Simulation summary

Task: estimate the r²SCAN result for cubic hafnium(IV) nitride (#220) (-1.5% uniaxial strain along [110]) (remark: without LO-TO splitting).
Answer: highest zone-center phonon 707 cm-1

Task: estimate the PET-OMat-S (machine-learned potential) result for HfTiInAl (P4mm) (remark: without LO-TO splitting).
Answer: highest zone-center phonon 305 cm-1

In the lab, unstrained NbS2 (3-layer polytype, R3m) shows a highest zone-centre phonon of 450 cm⁻¹ (Raman spectroscopy).
Task: estimate the rev-vdW-DF2 result for 2H-niobium disulfide (#194) (+2.4% biaxial strain in the (0001) plane) (remark: without LO-TO splitting).
Answer: highest zone-center phonon 374 cm-1

Q: What does PET-OMAD-S (machine-learned potential) give for tetragonal SrTe2 (#140) (remark: without LO-TO splitting)?
A: The highest zone-center phonon is 176 cm-1.

Q: What does GGA-PBEsol give for orthorhombic CrB4 (chromium tetraboride) (#71) (+0.8% uniaxial strain along [100]) (remark: without LO-TO splitting)?
A: The highest zone-center phonon is 958 cm-1.

Q: What does HSE give for MnGaP2O8 (C2) (on the lattice of AlGaP2O8) (remark: without LO-TO splitting)?
A: The highest zone-center phonon is 1186 cm-1.

Task: estimate the GGA-PBEsol result for tetragonal LiCuGa2Se4 (#82) (+1.5% uniaxial strain along [110]) (remark: without LO-TO splitting).
Answer: highest zone-center phonon 363 cm-1

Task: estimate the r²SCAN result for orthorhombic Sr4Au4As3P (#44) (-1% biaxial strain in the (001) plane) (remark: without LO-TO splitting).
Answer: highest zone-center phonon 306 cm-1